Computed values

Task: estimate the PBE result for VHfS4 (space group C2/m, #12).
Answer: density of electronic states g(E) within roughly 0.2 eV on either side of the Fermi level 0.475 states/eV per atom, spin polarization near EF 92.69 % and highest spin magnetic moment among all atomic sites 1.359 μ_B

Q: What does PBEsol give for TaTi3Si4 (space group Pmmm, #47) (-2% uniaxial deformation along [001])?
A: The density of electronic states g(E) within roughly 0.2 eV on either side of the Fermi level is 0.611 states/eV per atom, the strain-induced change in total energy is 2.891 meV/atom and the tension-positive uniaxial stress is -3.055 GPa.

Q: What does r²SCAN give for CoNiSnSi (space group P4mm, #99) (under biaxial strain of -1.5% in the (001) plane) (remark: doubtful)?
A: The density of electronic states g(E) within roughly 0.2 eV on either side of the Fermi level is 0.517 states/eV per atom.

Q: What does r²SCAN give for TiSi2 (space group Fm-3m, #225)?
A: The density of electronic states g(E) within roughly 0.2 eV on either side of the Fermi level is 0.685 states/eV per atom, the average vF is 5.299 10⁵ m/s, the spin polarization near EF is 31.11 % and the highest spin magnetic moment among all atomic sites is 0.584 μ_B.

Task: estimate the PBE result for cubic Laves phase NbCo2 (under biaxial strain of +1.5% in the (001) plane).
Answer: density of electronic states g(E) within roughly 0.2 eV on either side of the Fermi level 1.633 states/eV per atom, spin polarization near EF -6.78 %, highest spin magnetic moment among all atomic sites 0.234 μ_B, strain-induced change in total energy 5.797 meV/atom and avg. in-plane stress (+ = tension) 5.088 GPa

Task: estimate the PBE result for NaHg2 (space group Fd-3m) (on the lattice of NaAg2) (remark: doubtful).
Answer: density of electronic states g(E) within roughly 0.2 eV on either side of the Fermi level 0.299 states/eV per atom

Task: estimate the RPBE result for Au4Li (space group R-3m, #166).
Answer: density of electronic states g(E) within roughly 0.2 eV on either side of the Fermi level 0.283 states/eV per atom

Task: estimate the AM05 result for ordered Zr0.2Hf0.8N (space group Immm, #71).
Answer: density of electronic states g(E) within roughly 0.2 eV on either side of the Fermi level 0.292 states/eV per atom

Q: What does rev-vdW-DF2 give for MnPtGe (space group P42/mmc, #131)?
A: The density of electronic states g(E) within roughly 0.2 eV on either side of the Fermi level is 0.517 states/eV per atom, the spin polarization near EF is -12.47 % and the highest spin magnetic moment among all atomic sites is 3.740 μ_B.

Q: What does r²SCAN give for Ca2SbPS6 (space group Fm-3m, #225)?
A: The density of electronic states g(E) within roughly 0.2 eV on either side of the Fermi level is 0.421 states/eV per atom.

Q: What does PBE give for B2 RhIn?
A: The density of electronic states g(E) within roughly 0.2 eV on either side of the Fermi level is 0.575 states/eV per atom, the intraband plasma frequency ωp (isotropic average) is 4.816 eV and the ρ0λ averaged over transport directions is 12.14 10⁻¹⁶ Ω m².

Task: estimate the PBEsol result for CrNb2CN2 (space group Imm2, #44).
Answer: density of electronic states g(E) within roughly 0.2 eV on either side of the Fermi level 0.460 states/eV per atom, spin polarization near EF 13.03 % and highest spin magnetic moment among all atomic sites 1.904 μ_B

Experimentally, Mn3Ge (P63/mmc) has an ordered moment of 2.2 μB (for Mn, give or take 0.1, at 10 K, by polarised neutron diffraction, on a single crystal).
Task: estimate the PBE result for Mn3Ge (space group Pm-3m, #221) (fixed Ni3Ge cell).
Answer: density of electronic states g(E) within roughly 0.2 eV on either side of the Fermi level 1.050 states/eV per atom, average vF 1.958 10⁵ m/s, spin polarization near EF 61.76 %, highest spin magnetic moment among all atomic sites 1.683 μ_B, intraband plasma frequency ωp (isotropic average) 3.528 eV and ρ0λ averaged over transport directions 10.18 10⁻¹⁶ Ω m²

Q: What does LAK give for Hf2W2CN3 (space group P-6m2, #187)?
A: The density of electronic states g(E) within roughly 0.2 eV on either side of the Fermi level is 0.430 states/eV per atom.

Task: estimate the AM05 result for Pd2Ge (space group P63/mmc, #194) (remark: doubtful: the k-mesh, or the interpolation on it, may be too coarse).
Answer: density of electronic states g(E) within roughly 0.2 eV on either side of the Fermi level 0.509 states/eV per atom

Task: estimate the PBE result for stumpflite (PtSb) (under biaxial strain of +1% in the (0001) plane).
Answer: density of electronic states g(E) within roughly 0.2 eV on either side of the Fermi level 0.474 states/eV per atom, average vF 7.684 10⁵ m/s, strain-induced change in total energy 2.446 meV/atom and avg. in-plane stress (+ = tension) 1.809 GPa